SbF3 [C2/m]
functional: r²SCAN + SOC
r2SCAN band gap with spin-orbit coupling: 4.52 eV
lab value: SbF3 (Ama2): optical gap 4.3 eV (UV-vis-NIR absorption edge)

La2Ni3Ir [R-3m]
functional: r2SCAN
remark: metallic, and in good metals electrons carry most of the heat
ratio of bulk to shear moduli (K/G): 3.67
v_l: 4.08 km/s
transverse sound velocity: 1.82 km/s
average sound velocity: 2.06 km/s
Debye temperature: 238 K
κ_min: 0.65 W/(m·K)

Cu3CdTi4O12 [Im-3]
functional: r2SCAN
bandgap pressure coefficient α_P: -0.8 meV/GPa
theoretical V(dE_g/dV): 0.19 eV
theoretical V(∂E_g^dir/∂V): 0.29 eV
logarithmic derivative of the magnetic moment with respect to volume: 0.23
modulus of hydrostatic compression: 232 GPa

Rb2Zn2Se2S [C2/m, No. 12]
functional: r²SCAN+rVV10
first-neighbor distance r(Zn–S): 2.26 Å
first-neighbor distance r(Zn–Se): 2.51 Å
first-neighbor distance r(Rb–S): 3.18 Å

BaCu4TiO(PO4)4 [P4212, No. 90]
functional: r²SCAN+U
principal EFG component V_zz at the Ba site: -8.11 ×10²¹ V/m²
EFG asymmetry (Ba): 0.65
unsigned quadrupole coupling constant (QCC) of Ba: 46.3 MHz
highest nuclear quadrupole resonance frequency of barium: 24.7 MHz
principal EFG component V_zz at the Cu site: -13.0 ×10²¹ V/m²
EFG asymmetry (Cu): 0.03

Nb2NiIr [P4/mmm, No. 123]
functional: r2SCAN
N_4d(E_F) of Nb in states/(eV·Nb atom): 0.92
N_3d(E_F) of Ni in states/(eV·Ni atom): 0.50
N_5d(E_F) of Ir in states/(eV·Ir atom): 0.38

Na2BeGeAs2 [P3m1, No. 156]
functional: r²SCAN shifted to the HSE06 gap
theoretical optical absorption onset relative to E_g: 0.26 eV
threshold energy for direct absorption of 10 per micrometer: 2.21 eV
α_dir(589 nm): 6.8 per μm
ideal solar conversion efficiency of a 0.5 micron thick PV cell without phonon-assisted absorption: 21.7 %

Ba3CrO5 [I4/mcm, No. 140]
functional: r²SCAN+U
principal EFG component V_zz at the Cr site: -2.80 ×10²¹ V/m²
EFG asymmetry (Cr): 0.00
unsigned quadrupole coupling constant (QCC) of Cr: 10.1 MHz
highest nuclear quadrupole resonance frequency of chromium: 5.07 MHz

Sc2Ir2Ga3Ge [Cm, No. 8]
functional: r2SCAN
free-carrier plasma energy without interband screening: 4.33 eV
minimum unscreened plasma energy over polarizations: 3.65 eV
first (lowest) plasmon energy: 17.97 eV
−ε_1/ε_2 at 633 nm: 0.15
solar absorptance of an opaque sample: 44 %
daylight transmission at 10 nm thickness: 30 %

Tl3Er3PaS8 [R-3m, No. 166]
functional: r²SCAN+rVV10
effective mass of holes in the c direction: 23 m₀

CePt2GeSi [P4/nmm, No. 129]
functional: r2SCAN
N(E_F): 0.61 per eV per atom

Pd2PtGa2 [Cmc21, No. 36]
functional: r2SCAN
mean atoms-in-molecules (AIM) basin volume for Pd: 16.3 Å³
mean atoms-in-molecules (AIM) basin volume for Pt: 19.1 Å³
mean atoms-in-molecules (AIM) basin volume for Ga: 11.8 Å³

Sr8P5 [C2/m, No. 12]
functional: r²SCAN+rVV10
mean net atomic charge of Sr from Bader analysis: 1.35 e
mean net atomic charge of P from Bader analysis: -2.15 e

YRu2CP [Cmcm, No. 63]
functional: r2SCAN
first-neighbor distance r(Ru–C): 1.85 Å
first-neighbor distance r(Ru–P): 2.41 Å
first-neighbor distance r(Y–C): 2.62 Å

Mg7Bi5 [C2/m, No. 12]
functional: r²SCAN+rVV10
N(E_F) including spin-orbit coupling: 0.18 per eV per atom

Bi2MnInO6 [P1]
functional: r²SCAN+U
magnitude of the Mn spin magnetic moment with spin-orbit coupling: 3.36 Bohr magnetons
total m_s (with SOC): 3.99 μB per formula unit

Sr3AsP [C2/c]
functional: r²SCAN + SOC
energy separation of the spin-split valence bands: 0.00 meV
valence-band spin-splitting coefficient α: 0.00 eV Å
conduction-band spin splitting Δ_c: 0.00 meV
SOC-induced spin-splitting parameter α (conduction band): 0.00 eV Å

KNa2NiO2 [I4/mmm]
functional: r2SCAN
atomic volume: 16.2 Å³ per atom

Y2NiP [Amm2, No. 38]
functional: r2SCAN
heat of formation: -1.06 eV/atom

C16H10F2O3 [P-1, No. 2]
functional: r²SCAN+rVV10
electron effective mass: 5.30 m₀

TiTa2Rh5 [Pbam, No. 55]
functional: r2SCAN
average imaginary part of the interband relative permittivity (800–2500 nm): 38

LaMoRuP2 [I-4m2, No. 119]
functional: r2SCAN
mean net atomic charge of La from Bader analysis: 1.54 e
mean net atomic charge of Mo from Bader analysis: 0.49 e
mean net atomic charge of Ru from Bader analysis: -0.33 e
mean net atomic charge of P from Bader analysis: -0.85 e

V4SbTe8 [F-43m, No. 216]
functional: r²SCAN+rVV10
atomic volume: 28.0 Å³ per atom

CuS2Cl6 [P-1, No. 2]
functional: r²SCAN+rVV10
first-neighbor distance r(S–Cl): 2.02 Å
first-neighbor distance r(Cu–Cl): 2.25 Å